Calculated properties

CuCrO2 in C2/m, at 5 GPa by mBJ => max. atomic spin moment m_s 2.700 Bohr magnetons; vs experiment: CuCrO2 (R-3m) at ambient pressure: ordered moment 2.8 μB (single crystal, for Cr, 5 K, neutron diffraction)